Simulation summary

crystal & space group & case & theory & remark & result & measured \\
\hline
InAlPSb & Pmm2 & -3% [001] uniaxial strain & PET-OMAD-S+D3(BJ) (machine-learned potential) & - & softest optical mode frequency at q = 0 (negative if unstable) 54.11 cm^-1 & - \\
HfTiCN & P3m1 & - & PET-MAD-S 1.6 (machine-learned potential) & - & single-crystal elastic constant C44 100.5 GPa; VRH Poisson's ratio 0.250; isotropic aggregate V$_P$ 6.648 km/s; shear sound speed (polycrystalline) 3.837 km/s; θ$_D$ from the mean sound velocity 570.9 K & HfTiCN (alloy, Fm-3m): Poisson's ratio 0.21 (sound velocity) \\
rhombohedral Cr$_2$S$_3$ & - & - & CHGNet 0.3.0 (machine-learned potential) & without LO-TO splitting & top zone-centre optical mode 295 cm^-1 & highest zone-centre phonon 363.5 cm⁻¹ (powder, Raman) \\
Si4Ge3Sn & R3m & - & GGA-PBE & - & unit-cell parameter a 4.043 angstrom; unit-cell parameter c 39.63 angstrom; density 3.987 g/cc; mean nearest-neighbour distance 2.426 angstrom & - \\
MnCo$_2$ intermetallic & P$\bar{3}$m1 & - & r²SCAN & doubtful: it includes the strain energy of another functional's geometry & E$_{form}$ 0.44 eV/atom & - \\
Ag$_5$CuSn$_2$ intermetallic & Pmm2 & -3% [100] uniaxial strain & GGA-PBE & - & density of states within about 0.2 eV of the Fermi energy 0.286 states/eV per atom; E$_{strain}$ 3.566 meV atom⁻¹; tension-positive uniaxial stress -1.982 GPa & - \\
matlockite-type SrFCl & P4/nmm & - & HSEsol & - & theoretical lowest direct bandgap 7.212 eV & - \\
TiSiC$_2$ & P3m1 & under an applied pressure of 6 GPa & PET-MAD-S 1.6 (machine-learned potential) & - & V/N 11.3 Å³ per atom & - \\